| Compound | Symmetry | System | Theory | Remark | Result | experiment |
|---|---|---|---|---|---|---|
| C6N6O3 | P2_1 | at 2 GPa | r2SCAN+D3(BJ) | - | lattice constant a 5.400 Å; lattice constant b 7.579 Å; lattice constant c 8.688 Å; density 1.987 g/cm³; mean distance to the nearest neighbour 1.255 Å | C6N6O3 (P21): a = 6.093, b = 7.504, c = 9.297 Å (293 K, on the paper's own axes) |
| Mg3Cu2Zn | Cmmm | - | r²SCAN | - | energy of formation -0.1 eV per atom | - |
| TaAu2 | Immm | - | HSE | - | bulk modulus 207 GPa | - |
| ZnHg2STe2 | P3m1 | - | SG4 | without LO-TO splitting | top optical phonon 253 cm⁻¹ | - |
| NiAlPb | F-43m | - | r²SCAN | - | elastic constant C44 35.44 GPa; Poisson's ratio (Hill average) 0.317; longitudinal speed of sound in a polycrystal 4.039 km/s; transverse speed of sound in a polycrystal 2.090 km/s; elastic Debye temperature 263.9 K | - |
| HfFe3PtNi | Pmm2 | at 2.5 GPa | GGA-PBEsol | - | density of states within about 0.2 eV of the Fermi level 0.972 states/eV per atom; spin polarisation near the Fermi level -44.41 %; largest spin moment on one atom 2.585 μB | - |
| Sc3InGa2Al4P10 | C2 | - | PET-MAD-S 1.6 (machine-learned potential) | - | bulk modulus 75 GPa | - |
| CClN | Pmmn | - | HSE06+D3(BJ) | - | calculated band gap 7.1 eV | - |
| TiNiSi2 | P4/mmm | - | GGA-PBEsol | - | density of states within about 0.2 eV of the Fermi level 0.485 states/eV per atom; mean Fermi velocity 4.145 10⁵ m/s; shear modulus (Hill average) 53.16 GPa; Young's modulus (Hill average) 144.5 GPa; Poisson's ratio (Hill average) 0.359 | - |
| neodymium gallate | Pnma | +2% biaxial strain in the (001) plane | LAK | - | net moment 0.6 μB per atom | - |
| Zn2InSb2 | I4/mmm | -2.4% biaxial strain in the (110) plane | PET-MAD-S 1.6 (machine-learned potential) | - | volume 25 Å³ per atom | - |
| Cr3Rh7 | C2/m | - | SevenNet-0 (machine-learned potential) | not the ground state | shear modulus (Hill average) 51.25 GPa; Young's modulus (Hill average) 143.7 GPa; Poisson's ratio (Hill average) 0.402; longitudinal speed of sound in a polycrystal 5.409 km/s; transverse speed of sound in a polycrystal 2.192 km/s; elastic Debye temperature 309.2 K | - |
| Y3PbC | Pm-3m | +0.8% biaxial strain in the (110) plane | HSE | - | density of states within about 0.2 eV of the Fermi level 0.385 states/eV per atom | - |
| Pt2Sn3 | P2_1/m | +1.5% biaxial strain in the (010) plane | CHGNet 0.3.0 (machine-learned potential) | - | volume 23 Å³ per atom | unstrained Pt2Sn3 (P63/mmc): volume 21.08 Å³/atom (diffraction) |
| BiSF | P3m1 | - | PBEsol+D3(BJ) | - | mean electron mass 0.47 electron masses | - |
| CrB | Cmcm | +4.5% shear strain between [001] and [010] | AM05 | - | density of states within about 0.2 eV of the Fermi level 0.670 states/eV per atom; mean Fermi velocity 3.399 10⁵ m/s; energy relative to the unstrained cell 12.51 meV/atom; shear stress 10.88 GPa | - |